DFT results

[r2SCAN+rVV10] GeBiGa3Te7 (P3m1), +0.75% biaxial strain in the (0001) plane: a-axis length = 4.130 Å, unit cell dimension c = 23.45 Å, theoretical density = 6.634 g/cm³, mean nearest-neighbour distance = 2.847 Å, minimum first-shell coordination distance d_min of Ga = 2.726 Å, largest Ga–ligand distance in the first coordination shell = 3.064 Å
[PET-OMat-S+D3(BJ) (machine-learned potential)] ordered Hf0.75Zr0.25O2 (Pmm2, no. 25), +3% (010) biaxial strain, out-of-plane dimension fixed: E(ε) − E(0) = 22.09 meV atom⁻¹, average in-plane stress (tensile positive) = 9.652 GPa
[DFT (PBEsol)] GeSi2N4 (P21/m): volume = 11 A^3/atom
[DFT (PBEsol)] In2GaAlS6 (R3), R3 order with 50% unlike pairs: volume = 20 A^3/atom
[DFT (PBE)] Tl (P63/mmc, no. 194), +1% (0001) biaxial strain, out-of-plane dimension fixed: D(E) averaged from about 0.2 eV below to about 0.2 eV above EF = 0.458 states/eV per atom, avg. Fermi velocity vF = 10.26 10⁵ m/s, E(ε) − E(0) = 0.954 meV atom⁻¹, average in-plane stress (tensile positive) = 0.547 GPa
[DFT (PBEsol)] Ti4Pt3NiGe4 (R3m, no. 160), biaxial ε∥ = -1.5%, (0001) plane: hole effective mass (harmonic mean over directions) = 0.795 m_e, E(ε) − E(0) = 7.412 meV atom⁻¹, average in-plane stress (tensile positive) = -4.662 GPa
[rev-vdW-DF2+U] hexagonal perovskite RbNiCl3 (remark: doubtful): hole effective mass (harmonic mean over directions) = 1.418 m_e
[r2SCAN+rVV10] GeSiC2 (P-4m2): volume = 11 A^3/atom
[DFT (PBE)] SrTi2ZrO6 (P4/mmm, no. 123), under 16 GPa pressure: magnetization M = 0.0 μB/atom
[MACE-MPA-0+D3(BJ) (machine-learned potential)] Zn2PCl (P3m1, no. 156), -3.6% (0001) biaxial strain, out-of-plane dimension fixed: E(ε) − E(0) = 30.70 meV atom⁻¹, average in-plane stress (tensile positive) = -6.618 GPa
[PET-OMat-S (machine-learned potential)] La2AgCuSi2 (P-6m2, no. 187), +0.8% strain applied along the [0001] axis: volume = 23 A^3/atom
[DFT (PBEsol)] TiWCr2C2 (P4mm), +0.75% uniaxial strain along [110]: volume = 11 A^3/atom
[DFT (PBEsol)] BiSbSe3, sheet: EA = 5.2 eV
[DFT (PBEsol)] tetragonal YNbO4 (I41/a), at 5 GPa: computed smallest valence-to-conduction band gap at the same k-point = 4.029 eV; vs measured: YNbO4 (C2/c) at ambient pressure: band gap 4.4 eV (transmittance)
[DFT (r2SCAN)] RbCoSiO4 (Pnma, no. 62): highest spin moment of any atom = 3.000 μ_B
[GFN1-xTB (tight binding)] GeSi2 (P3m1, no. 156), -2.4% (11-20) biaxial strain, out-of-plane dimension fixed (remark: without LO-TO splitting): maximum zone-center phonon frequency (no LO-TO splitting) = 480 cm-1
[DFT (PBE)] Cr2CN (P-6m2): volume = 8 A^3/atom
[PBE+D3(BJ)] MgZnO2 (R-3m): formation energy per atom = -2.1 eV/atom
[PBEsol+D3] tetragonal In2S3: computed smallest valence-to-conduction band gap at the same k-point = 1.149 eV; vs measured: smallest direct gap 2.03 eV (β, 300 K, optical)
[PET-OMat-S (machine-learned potential)] CaMnPb (P4/nmm, no. 129) (remark: not the ground state): Hill-averaged shear modulus GH = 23.95 GPa, isotropic Young's modulus in the Voigt–Reuss–Hill (VRH) scheme = 60.07 GPa, c11 = 73.74 GPa, c12 = 16.57 GPa, c13 = 31.20 GPa, c33 = 61.37 GPa
[EAM (force field)] Mg2AuAg (Fm-3m), -3% biaxial strain in the (111) plane: E(ε) − E(0) = 21.11 meV atom⁻¹, average in-plane stress (tensile positive) = -6.040 GPa
[PET-MAD-S 1.6+D3(BJ) (machine-learned potential)] marcasite FeS2 (Pnnm), -0.8% uniaxial strain along [001] (remark: without LO-TO splitting): maximum zone-center phonon frequency (no LO-TO splitting) = 457 cm-1; vs measured: unstrained FeS2 (Pnnm): highest zone-centre phonon 455 cm⁻¹ (Raman scattering)
[DFT (PBEsol)] IrCuAl3 (P3m1), -2.4% biaxial strain in the (10-10) plane: D(E) averaged from about 0.2 eV below to about 0.2 eV above EF = 0.206 states/eV per atom
[DFT (r2SCAN)] RbTa2O5 (Pmmn, no. 59), same cell size and shape as RbV2O5: D(E) averaged from about 0.4 eV below to about 0.4 eV above EF = 0.193 states/eV per atom